Task: estimate the PBEsol0 result for orthorhombic CsCu₂Br₃ (Cmcm, No. 63).
Answer: calculated E_gap 3.68 eV
Measurements on CsCu2Br3 (Cmcm) find an optical gap of 3.89 eV (powder, photoluminescence excitation peak at room temperature).

Task: estimate the GFN1-xTB (tight binding) result for hexagonal WMo₃S₆Se₂ (P6̄m2, No. 187) (+1.5% uniaxial strain along [11-20]).
Answer: calculated E_gap 0.43 eV

Q: What does LDA (VWN) give for rhombohedral BiAlO3 (R3c)?
A: The calculated E_gap is 2.85 eV.

Task: estimate the non-SCC DFTB+LJ (tight binding) result for an ultrathin sheet of boron nitride (BN) (-0.75% biaxial strain in its plane).
Answer: calculated E_gap 3.95 eV

Q: What does PBE give for delafossite copper tantalum nitride?
A: The calculated E_gap is 0.54 eV.
As measured, it has an optical gap of 1.5 eV (powder, diffuse reflectance).

Q: What does HSE06@PBE give for a sheet of InS (+1.5% biaxial strain in its plane)?
A: The calculated E_gap is 2.48 eV.

Q: What does HSE06 give for an ultrathin sheet of carbon (C) (+1% uniaxial strain in its plane, at right angles to a shortest lattice vector, other dimensions held)?
A: The calculated E_gap is 0.00 eV.

Task: estimate the PBE0 result for half-Heusler LuNiBi.
Answer: calculated E_gap 0.89 eV

Task: estimate the HSEsol result for orthorhombic bismuth sodium titanate (NaBiTi₂O₆) (Cmm2, No. 35) (at 4 GPa).
Answer: calculated E_gap 3.70 eV
As measured, Bi0.5Na0.5TiO3 (rhombohedral perovskite, R3c) at ambient pressure has a band gap of 3.07 eV (powder, UV-vis absorption).

Task: estimate the r2SCAN result for wurtzite MgO (P63mc).
Answer: calculated E_gap 4.01 eV
Experiment gives MgO (Fm-3m) a band gap of 7.7 eV (direct, optical).

Task: estimate the LDA+SOC result for an ultrathin sheet of NbWS₂Se₂.
Answer: calculated E_gap 0.00 eV

Task: estimate the GW (G0W0@PBE) result for CsCl-type cesium bromide.
Answer: calculated E_gap 6.38 eV
In experiments on it, the band gap is 7.3 eV (CsCl type, mostly low-temperature values).